Calculated properties

[r2SCAN+rVV10] Au5AgZn [P4/mmm, tetragonal] (remark: doubtful: it includes the strain energy of another functional's geometry): enthalpy of formation = -0.1 eV atom⁻¹
[HSE06] CaSn3Se4 [Pm-3m]: calculated band gap = 0.0 eV
[PBE0] ordered Cd0.25Zn0.75Te [R3m, rhombohedral], +4.5% strain along [11-20], no Poisson relaxation: calculated direct band gap = 2.321 eV
[PBEsol] CoNiCuAl2 [P3m1, trigonal]: frequency of the lowest Γ-point optical mode (negative values denote imaginary frequencies) = 140.2 1/cm
[PET-OMAD-S (machine-learned potential)] CsScTe2 [C2/c, monoclinic]: mean atomic volume = 43 Å³/atom
[optB86b-vdW] ReSn4 [I4/mmm]: calculated band gap = 0.0 eV
[HSE06+D3] AlGaSeS [Pm]: calculated band gap = 2.2 eV
[r²SCAN] TiNiCuAl [F-43m, cubic], at 8 GPa: frequency of the lowest Γ-point optical mode (negative values denote imaginary frequencies) = 150.2 1/cm
[r2SCAN+D3(BJ)] zircon-type HfSiO4, +3% (001) biaxial strain (remark: without LO-TO splitting): highest optical phonon frequency at Γ = 999 1/cm [measured: unstrained HfSiO4 (I41/amd): highest zone-centre phonon = 1018 cm⁻¹ (Raman spectroscopy)]
[optB86b-vdW] WMn2 [Fd-3m, cubic]: mean atomic volume = 12 Å³/atom
[r²SCAN] CdIn4Sb4S [R3m]: frequency of the lowest Γ-point optical mode (negative values denote imaginary frequencies) = 25.05 1/cm, orientation-averaged phonon thermal conductivity at 300 K = 4.452 W/m-K, κph(300 K) perpendicular to the c axis = 4.683 W/m-K, isotopically pure lattice thermal conductivity κ_pure at 300 K, averaged over x, y and z = 4.468 W/m-K
[HISS] TiPt6Pd [P4/mmm], at 15 GPa: DOS near EF (about ±0.2 eV) = 0.601 states/eV per atom
[PET-MAD-S 1.6 (machine-learned potential)] cubic KTaO3, +0.75% (110) biaxial strain: mean atomic volume = 13 Å³/atom [measured: unstrained KTaO3 (Pm-3m): volume = 12.69 Å³/atom (298 K, diffraction)]
[HISS] SrAuIn [P-1, triclinic]: DOS near EF (about ±0.4 eV) = 0.425 states/eV per atom
[PBEsol] Ca3CuSn2 [P4/mmm, tetragonal] (remark: without LO-TO splitting): highest optical phonon frequency at Γ = 189 1/cm
[HISS] TiPdIn [Cmcm, orthorhombic], in the HfPdIn lattice: DOS near EF (about ±0.2 eV) = 0.358 states/eV per atom, degree of spin polarisation around EF = -1.70 %, largest atomic spin magnetic moment = 1.227 Bohr magnetons